LiAgTa2Te6 [#12] was studied in revPBE, where its average DOS within approximately ±0.4 eV of the Fermi level equals 0.232 states/eV per atom.
the (0001) corundum-type indium sesquioxide surface [#167] (14.6 Å thick layer) was studied in PBE, where its ionization potential (IP) equals 6.40 eV. When In2O3 (Ia-3) is measured, the ionisation energy is 8.15 eV.
The (100) surface of MnP-type NiSi [Pnma] (13.0 Å film) was studied in PET-OMat-S (machine-learned potential), where its surface energy per unit area equals 1.97 J/m2.
Within PET-OMAD-S+D3(BJ) (machine-learned potential), caesium lead chloride [#62] is found to have an E_f of -1.64 eV/atom.
As substituting for Se (next to 3 Ga) in InGa3Te2Se2 [P3m1] (1 in 8) was studied in LDA, where its computed largest energy gap near the Fermi level equals 0.205 eV and its computed highest occupied to lowest unoccupied eigenvalue gap equals 0.000 eV.
Within HSE03, the (010) tin(IV) oxide surface [#61] (14.5 Å thick layer) is found to have an electron affinity of 6.40 eV. Experiment gives SnO2 (P42/mnm) an electron affinity of 4.8 eV.
Within LDA, a 2D slab of FeNbSe4 [#8] (thickness of 3 layers) (remark: doubtful: it includes the strain energy of another functional's geometry) is found to have an energy of cleavage of 0.22 J/m2.
Within HSE06, In6SbAs2P3 [#157] is found to have a computed band-gap energy of 0.57 eV.
Within r2SCAN, the (110) cubic double perovskite barium yttrium niobate surface (8.9 Å thick layer) is found to have an electron affinity of 2.76 eV.
Within r2SCAN, a hafnium-on-tantalum substitution (HfTa) in TiTaSi2 [#187] (1 of 9 replaced) is found to have an average DOS within approximately ±0.4 eV of the Fermi level of 0.456 states/eV per atom.
Within rev-vdW-DF2, a 2D slab of GeSb2Se4 [#160] (1L) is found to have an E_f of -0.21 eV/atom.
Within r²SCAN0, a tin-on-aluminum substitution (SnAl) (site 2 of 3) in GaAl3O6 [#146] (8.33% Sn doping) is found to have a computed largest energy gap near the Fermi level of 4.254 eV, a computed highest occupied to lowest unoccupied eigenvalue gap of 1.831 eV, a total spin magnetic moment of the cell of 0.999 μB and a highest spin moment of any atom of 0.368 μB. Experimentally, GaAl3O6 (alloy, R-3c) has a band gap of 7.88 eV (film, XPS energy-loss onset).
A 2D slab of Ga2SeS [#186] (1L) was studied in r²SCAN+D3(BJ), where its energy of cleavage equals 0.27 J/m2.
WGeSi [#107] was studied in PBEsol, where its a equals 3.253 angstrom and its c lattice constant equals 7.999 angstrom.
Within LDA, a 2D slab of α-plumbous oxide [#129] (thickness of 2 layers) is found to have an ionization potential (IP) of 4.61 eV.
the (110) zincblende gallium(III) antimonide surface (12.8 Å thick layer) was studied in LDA, where its ionization potential (IP) equals 4.65 eV. Experiment gives it an ionisation energy of 4.76 eV (single crystal, (110) face, photoelectric threshold).
Within RPBE, the (11-20) Cu2AsBr surface [#156] (3.5 Å thick layer) (remark: doubtful) is found to have an average DOS within approximately ±0.2 eV of the Fermi level of 0.254 states/eV per atom.
the (11-20) ZnGaPS surface [#160] (5.7 Å thick layer) was studied in PBE (remark: doubtful: it includes the strain energy of another functional's geometry), where its surface energy per unit area equals 0.62 J/m2.
Within r2SCAN, In6WO12 [R-3] is found to have a computed band-gap energy of 2.67 eV.
ZnCdRh4O8 [#216] was studied in PBEsol, where its volume per atom equals 11.5 Å³ per atom.
Within HSE06, a gallium-on-tin substitution (GaSn) (next to 6 Se) in a sheet of Sn2Se3S (1 of 12 replaced) (remark: doubtful) is found to have a computed largest energy gap near the Fermi level of 1.124 eV and a total spin magnetic moment of the cell of 1 μB.
Ga2TeSSe [#9] was studied in PBE+D2, where its direction-averaged hole mass mh (harmonic mean) equals 0.332 m_0.
Within PBE, the (101) Ta2Co surface [#140] (5.8 Å thick layer) is found to have a surface energy per unit area of 2.79 J/m2.
A neutral Mg vacancy in MgCaO2 [R-3m] (28-atom cell) was studied in PBEsol, where its total spin magnetic moment of the cell equals 1.972 μB and its highest spin moment of any atom equals 0.224 μB.
the (010) In2Ga2AlP5 surface [#44] (4.0 Å thick layer) was studied in TPSS, where its electron affinity equals 3.62 eV.
Ge7Si3 [#1] was studied in MS2, where its computed largest energy gap near the Fermi level equals 0.647 eV and its computed highest occupied to lowest unoccupied eigenvalue gap equals 0.647 eV.
the (001) B1 indium monophosphide surface (5.5 Å thick layer) was studied in PBE, where its average nearest-neighbor distance equals 2.685 angstrom, its z_max − z_min of the slab's atomic positions equals 3.051 angstrom and its closest atom–atom distance equals 2.685 angstrom.
the (110) FeCoMn2 surface [#216] (4.0 Å thick layer) was studied in PBEsol, where its highest spin moment of any atom equals 3.623 μB.
Within PBEsol, a (11-20)-oriented surface of nickeline (nickel monoarsenide) (5.5 Å thick layer) is found to have an E_vac − EF of 4.91 eV.
Ir6Pt [#166] was studied in PBE, where its a equals 2.748 angstrom and its c lattice constant equals 47.12 angstrom.
The (11-20) surface of BaPbH6 [R-3m] (7.2 Å film) was studied in PBEsol, where its z_max − z_min of the slab's atomic positions equals 6.373 angstrom and its closest atom–atom distance equals 1.879 angstrom.
A 2D slab of claudetite (diarsenic trioxide) [#14] (1L) was studied in r²SCAN+rVV10, where its computed band-gap energy equals 4.67 eV. Measurements on bulk As2O3 (monoclinic, P21/c) find a band gap of 4.0 eV.